Cd₂SSe (space group P6₃mc) by DFT (r2SCAN) -> average volume per atom 27.0 Å³/atom
InBN2 (space group Pmm2) by TPSS (remark: doubtful: the gap is so narrow that the bands may be inverted) -> effective mass of electrons 0.17 mₑ
YScSi₂O₇ (space group C2), biaxial ε_∥ = +2%, (010) plane by DFT (PBEsol) -> lattice constant a 6.814 angstrom, b lattice parameter 8.481 angstrom, unit-cell edge length c 4.775 angstrom, density 3.712 g/cc, ⟨d_NN⟩ 1.733 angstrom, distance from yttrium to the closest atom in its first coordination shell 2.216 angstrom
WZ aluminum arsenide, constrained to the GaAs lattice by MACE-MPA-0 (machine-learned potential) -> arithmetic mean of the Voigt and Reuss shear moduli 34.55 GPa, polycrystalline Young's modulus (Hill) 90.93 GPa, second-order elastic constant C11 129.7 GPa, second-order elastic constant C12 62.71 GPa, second-order elastic constant C13 50.01 GPa, second-order elastic constant C33 156.2 GPa [measured: unstrained AlAs (F-43m): shear modulus = 44 GPa, Young's modulus = 116 GPa]
carbon (C), 2D sheet by DFT (PBEsol) (remark: doubtful) -> work function φ 4.31 eV
CsCl-type MgY, orthorhombic Pmma input geometry by DFT (r2SCAN) -> average volume per atom 27.8 Å³/atom [measured: volume = 27.37 Å³/atom (diffraction)]
TiZr₂TaSi₄ (titanium zirconium tantalum silicide) (space group Pmm2), +0.8% strain applied along the [010] axis by PET-OMAD-S (machine-learned potential) -> energy difference ΔE with respect to the unstrained lattice 0.473 meV per atom, uniaxial stress σ (positive in tension) 1.208 GPa
IrCo₂Si₆ (iridium cobalt silicide) (space group P3̄m1) by SevenNet-0 (machine-learned potential) -> average volume per atom 13.8 Å³/atom
GeCrTe₃, 2D sheet, in-plane strain: +4%, biaxial by DFT (r2SCAN) -> E_vac − E_CBM 4.70 eV
Cs2Ni2Cl3I3 (space group Cm), spins alternating (001) planes by vdW-DF -> calculated minimum direct band gap 0.950 eV
AuAg2Cu2In7 (space group P2), -3% biaxial strain in the (001) plane, other dimensions held by DFT (r2SCAN) (remark: doubtful) -> energy difference ΔE with respect to the unstrained lattice 21.57 meV per atom
NiCoB₂ (nickel cobalt boride) (space group I4̄m2) by DFT (r2SCAN) -> density of states within about 0.2 eV of the Fermi energy 0.312 states/eV per atom
ZrPtSe₄ (zirconium platinum selenide) (space group C2/m) by PBE+D3(BJ) -> enthalpy of formation -0.75 eV/atom
LuYAl₂O₆ (lutetium yttrium aluminum oxide) (space group P3̄m1) by DFT (r2SCAN) -> effective mass of electrons 0.41 mₑ
ScY₂Al₂N₅ (scandium yttrium aluminum nitride) (space group R3m) by DFT (PBEsol) -> enthalpy of formation -1.39 eV/atom
Na2MnFeF6 (space group P4/mbm) by PBE+U -> largest atomic spin magnetic moment 4.660 μB
LiOsGe₂O₆ (space group Fm3̄m) by DFT (r2SCAN) -> density of states within about 0.2 eV of the Fermi energy 0.286 states/eV per atom
CsI (space group Fm-3m), -1.5% biaxial strain in the (001) plane by PET-MAD-S 1.6 (machine-learned potential) -> energy difference ΔE with respect to the unstrained lattice 2.062 meV per atom, average in-plane stress (tensile positive) -0.396 GPa
Li₂ZrWO₆ (lithium zirconium tungsten oxide) (space group R3), biaxial ε_∥ = -1%, (0001) plane by DFT (PBEsol) -> lattice constant a 5.114 angstrom, unit-cell edge length c 13.96 angstrom, density 6.064 g/cc, ⟨d_NN⟩ 1.938 angstrom, distance from oxygen to the closest atom in its first coordination shell 1.863 angstrom, longest O bond length in the first coordination shell 2.295 angstrom
chlorine (Cl) (space group Fmmm), under 2 GPa pressure by PBE+D3(BJ) -> average volume per atom 22.1 Å³/atom [measured: Cl (Cmce) at ambient pressure: volume = 27.89 Å³/atom (55 K, diffraction)]
SbB₂P₃ (space group Cmcm) by DFT-LDA -> average volume per atom 18.5 Å³/atom
CrTaN₂ (chromium tantalum nitride) (space group R3̄m) by hybrid DFT (HSE06) -> largest atomic spin magnetic moment 2.223 μB
Sr₂TiSnO₆ (strontium titanium tin oxide) (space group P4/m), under biaxial strain of -2.25% in the (110) plane, other dimensions fixed by DFT (PBE) -> ⟨d_NN⟩ 2.090 angstrom, distance from titanium to the closest atom in its first coordination shell 1.926 angstrom, longest Ti bond length in the first coordination shell 1.991 angstrom
WPtS₂Se₂ (space group P3̄m1) by PBE+D3(BJ) -> average volume per atom 19.0 Å³/atom